DFT results

Q: What does LDA give for In₂Ag₂MgSr in P3̄m1?
A: The volume is 23 Å³/atom.

Q: What does PBEsol give for Pb₂Y in P2₁/m?
A: The volume is 27 Å³/atom.
Experimentally, Pb2Y (Cmcm) has a volume of 27.77 Å³/atom (diffraction).

Task: estimate the PET-MAD-S 1.6 (machine-learned potential) result for Zn₄CuRuLa₂ in Amm2.
Answer: volume 19 Å³/atom

Q: What does vdW-DF-cx give for half-Heusler SnRhNb?
A: The volume is 20 Å³/atom.
Measurements on it find a volume of 19.21 Å³/atom (diffraction).

Task: estimate the PBEsol result for InAu in I4₁/amd.
Answer: volume 20 Å³/atom

Task: estimate the r²SCAN result for Heusler AlCo₂Ti in Fm3̄m (+1% strain applied along the [110] axis).
Answer: volume 12 Å³/atom

Task: estimate the LDA result for RbCl (rubidium chloride) in R3m.
Answer: volume 32 Å³/atom
Measurements on RbCl (Fm-3m) find a volume of 35.63 Å³/atom (diffraction).

Q: What does r2SCAN+rVV10 give for GeSe₂ (germanium diselenide) in R3̄m (remark: doubtful: it relaxed to a cell whose proportions differ from the given one's by over 8%)?
A: The volume is 23 Å³/atom.

Q: What does r2SCAN+rVV10 give for Ba2Ir2CoRhB4 in C222?
A: The volume is 17 Å³/atom.

Task: estimate the BLYP result for C40 chromium disilicide in P6₂22.
Answer: volume 12 Å³/atom
Experimentally, it has a volume of 12.02 Å³/atom (diffraction).

Task: estimate the PET-MAD-S 1.6 (machine-learned potential) result for In3AlN4 in R-3m.
Answer: volume 11 Å³/atom

Task: estimate the r2SCAN+D3(BJ)+SOC result for AgRu₂ in R32.
Answer: volume 14 Å³/atom

Q: What does r2SCAN+SOC give for TiZnBi in I4/mmm?
A: The volume is 20 Å³/atom.

Q: What does HSE06+D3 give for SO₂ (sulfur dioxide) in P2₁ (remark: doubtful: two programs disagree under rVV10)?
A: The volume is 20 Å³/atom.
Measurements on SO2 (Aea2) find a volume of 18.45 Å³/atom (143 K, diffraction).

Q: What does PBEsol give for ordered Hf₀.₅Ti₀.₅PdCuAl in P4̄m2?
A: The volume is 15 Å³/atom.

Q: What does MACE-MPA-0 (machine-learned potential) give for ordered Ba₂Sn₀.₅Si₀.₅O₄ in Pm?
A: The volume is 20 Å³/atom.

Task: estimate the GFN1-xTB (tight binding) result for Al₂B₅N₆P in R3m (biaxial ε∥ = +1.5%, (0001) plane).
Answer: volume 9 Å³/atom

Q: What does PBEsol give for PdMg₂Sr in R3m?
A: The volume is 26 Å³/atom.

Task: estimate the r²SCAN result for RhV in Cmmm (biaxial ε∥ = +1.5%, (100) plane).
Answer: volume 14 Å³/atom
In experiments on unstrained RhV (P4/mmm), the volume is 13.58 Å³/atom (diffraction).

Q: What does PBEsol give for Sn₄Cu in Ccce (+2% strain applied along the [010] axis)?
A: The volume is 24 Å³/atom.

Q: What does PBEsol give for Sr₂SeH₂ in I4/mmm?
A: The volume is 19 Å³/atom.

Q: What does r²SCAN give for AlSiP in P3m1 (biaxial ε∥ = -4.5%, (0001) plane)?
A: The volume is 19 Å³/atom.

Task: estimate the PBEsol result for Ga₂V₂Y in I4/mmm (P = 20 GPa).
Answer: volume 15 Å³/atom

Task: estimate the PET-OMAD-S (machine-learned potential) result for Au₅AgCd₂ in I4/mmm.
Answer: volume 17 Å³/atom